* CsNaS (P4/nmm): PBE0@PBE calculated band gap 4.10 eV
* LaLuNb2O8 (C2): HSE06@PBE calculated band gap 5.54 eV
* CdHgBe2S4 (P3m1), -1.5% uniaxial strain along [0001]: HSE06@PBE calculated band gap 2.06 eV
* AlCOTl (P63mc, #186): DFT-HSE06 calculated band gap 0.49 eV
* InAlN2 (P3m1), -0.5% uniaxial strain along [0001]: DFT (LDA) calculated band gap 1.18 eV; vs experimental value: Al0.5In0.5N (alloy, wurtzite, P63mc): optical gap = 2.56 eV (film, sputtered on sapphire, degenerate n-type 10^20-10^21 cm-3, Burstein-Moss shifted)
* Al2AsInP2 (P3m1, #156), under +2.25% shear between [1-100] and [11-20]: GW (G0W0@PBE) calculated band gap 1.05 eV
* ordered Sb2Se0.5Te2.5 (R-3m, #166): r2SCAN+D3(BJ) calculated band gap 0.00 eV
* Cl2Co, 2D sheet, -1.5% uniaxial strain along the shortest lattice vector: DFT-PBEsol calculated band gap 0.00 eV
* O5V2 (I4/mmm, #139), at p = 10 GPa: MS2 calculated band gap 0.00 eV; vs experimental value: O5V2 (orthorhombic layered (Pmmn)) at ambient pressure: optical gap = 2.3 eV (single crystal, 300 K, transmission EELS)
* BrCrO, 2D sheet: DFT-r2SCAN calculated band gap 1.22 eV
* Ge3Si (P-4m2), +0.75% uniaxial strain along [100]: TASK calculated band gap 0.67 eV
* C14 Laves phase Ru2Zr, at p = 4.5 GPa: DFT-PBEsol calculated band gap 0.00 eV; vs experimental value: Ru2Zr (C14, P63/mmc) at ambient pressure: band gap = 0 eV (a metal, no gap)
* Co2InNi (I4/mmm, #139): rSCAN calculated band gap 0.00 eV
* ordered AlP0.4As0.6 (R3m, #160), (0001) in-plane biaxial strain of -1%: DFT-PBE calculated band gap 1.31 eV
* InNTi2 MAX phase, -0.75% uniaxial deformation along [11-20]: DFT-PBEsol calculated band gap 0.00 eV; vs experimental value: unstrained InNTi2 (Cr2AlC type, P63/mmc): band gap = 0 eV (a metal, no gap)
* HgY (Pm-3m, #221): WC calculated band gap 0.00 eV
* rutile (O2Ti), +1% uniaxial deformation along [001]: HSEsol calculated band gap 3.26 eV; vs experimental value: unstrained O2Ti (rutile, P42/mnm): band gap = 3.05 eV (approximate)
* HfO6PbSrTi (Pmm2, #25): DFT (LDA) calculated band gap 2.34 eV
* NaLiBi2O6 (R3): HSE06@PBE calculated band gap 1.40 eV
* orthorhombic BaCl2: HSE06@PBE calculated band gap 6.33 eV
* AgN2Ti2 (P4mm, #99), at p = 10 GPa: DFT-PBE calculated band gap 0.00 eV
* SnSiC2 (P3m1): DFT-PBEsol calculated band gap 0.67 eV
* AlAsBiGa (I212121, #24): MS2 calculated band gap 0.27 eV
* ordered Ga0.8Al0.2As (Imm2, #44), ε = -2.25% along [100], all other strain components zero: DFT-PBEsol calculated band gap 0.70 eV; vs experimental value: Ga0.8Al0.2As (alloy, F-43m): band gap = 1.76 eV (film, low temperature, -400 mV bias, photocurrent onset)